Simulation summary

Crystal  Space group  System  Method  Theoretical band gap [eV]  lab value
orthorhombic Ge2As2O  Cmc2_1, orthorhombic  -  mBJ  1.04  -
trigonal In2AlP2As(11-20) surface  P3m1, trigonal  8.3 Å film  GGA-PBE  1.40  -
C14 HfAl2  -  -  r²SCAN  0.00  -
orthorhombic GeSi7  Fmm2, orthorhombic  -  LDA  0.41  -
SnGeS2Se2  Pm  sheet, 1 layer  PBE0@PBE  1.71  -
GeSi2N4  P21/m  -  HSE  5.14  -
monoclinic LuInTa2O8  P2, monoclinic  -  HSE  5.31  -
monoclinic AgGaSSe(010) surface  Cc, monoclinic  12.3 Å film  HSE06@PBE  2.34  AgGaSSe (alloy, I-42d): band gap 2.33 eV (nanostructure, UV-vis absorption edge extrapolation)
monoclinic LiBiCl4  C2/m, monoclinic  -  HSE06@PBE  3.74  -
NbMo2  P-3m1  (10-10) surface, 3.9 Å film  r²SCAN  0.00  -
monoclinic Mn2Au5  C2/m, monoclinic  -  GGA-PBEsol  0.00  -
tetragonal Mo5As4  I4/m, tetragonal  -  GGA-PBEsol  0.00  -
monoclinic Si2SnGe  P2_1/m, monoclinic  -  HSE06@PBE  0.71  -
orthorhombic Ni3Sb(100) surface  -  4.2 Å film  GGA-PBEsol  0.00  -
RbBC7  Amm2  -  PW91  0.42  -
HfZrSiGeO8  I-4  -  GGA-PBEsol  3.95  -
wurtzite CdSe  P6_3mc, hexagonal  -  WC  0.47  band gap 1.74 eV (α, 298 K)
rhombohedral MgZnO2(11-20) surface  R3m, rhombohedral  8.1 Å film  HSE03  3.19  Mg0.5Zn0.5O (alloy): band gap 4.5 eV (film, metastable solid solution)
cubic Cu3Ni  Pm-3m, cubic  -  PW91  0.00  Cu0.75Ni0.25 (alloy, Fm-3m): band gap 0 eV (metallic, no gap)
BeTe  F-43m  (110) surface, 7.9 Å film  HSE  2.54  bulk BeTe (F-43m): band gap 2.8 eV
rutile SnO2  -  -  PBE0@PBE  3.54  band gap 3.7 eV (rutile)
Li2TaNbO6  R3  -  GW (G₀W₀@PBE)  5.09  -
HfPbGeSiO8  P-1  -  GW (G₀W₀@PBE)  2.39  -
zinc-blende CdS  F-43m  (110) surface, 12.6 Å film  HSE06@PBE  2.33  bulk CdS (F-43m): band gap 2.5 eV
monoclinic Hf2Te3S3  Pm, monoclinic  isolated sheet, 3 layers  LDA  0.00  -
InGa2Al2P5  Cm  -  GGA-PBE  1.58  -
B1 NaI(110) surface  -  11.3 Å film  GGA-PBEsol  3.17  bulk NaI (Fm-3m): band gap 5.9 eV (300 K, Tl-activated scintillator)
rocksalt HfN(001) surface  -  18.2 Å film  WC  0.00  bulk HfN (Fm-3m): band gap 0 eV (a metal, no gap)
orthorhombic SiO2(010) surface  Pna2_1, orthorhombic  14.2 Å film  LDA  4.31  bulk SiO2 (amorphous, fused silica): band gap 8.9 eV
trigonal Cd2STe  P3m1, trigonal  -  HSE  0.98  -
orthorhombic CSiO4  C222_1, orthorhombic  -  optB86b-vdW  6.38  -
4H-SiC  -  -  r²SCAN  2.61  band gap 3.2 eV (4H, indirect)